DFT results

crystal, space group, system, functional, remark, maximum zone-center phonon frequency (no LO-TO splitting) [cm-1], lab value
ordered PbS0.4Te0.6, I4/mmm, -, PET-MAD-S 1.6 (machine-learned potential), without LO-TO splitting, 195, -
calcite-type ScBO3, R-3c, -, GGA-PBEsol, without LO-TO splitting, 1220, -
lonsdaleite Si, -, +1% uniaxial strain along [1-100], PET-OMat-S (machine-learned potential), without LO-TO splitting, 504, "unstrained Si (4-layer polytype, P63/mmc): highest zone-centre phonon = 516 cm⁻¹ (powder, Raman at room temperature)"
HfZr2SnO8, Amm2, -, MACE-MPA-0 (machine-learned potential), without LO-TO splitting, 673, -
Ga2AlAs3, P3m1, -, GFN1-xTB (tight binding), without LO-TO splitting, 329, -
RuNiSi2, P21, -, GGA-PBE, without LO-TO splitting, 423, -
Re2Cr, P-3m1, -, MACE-MPA-0 (machine-learned potential), without LO-TO splitting, 184, -
β-quartz SiO2, -, -, GGA-PBE, without LO-TO splitting, 1163, "SiO2 (rutile (stishovite), P42/mnm): highest zone-centre phonon = 967 cm⁻¹ (Raman scattering)"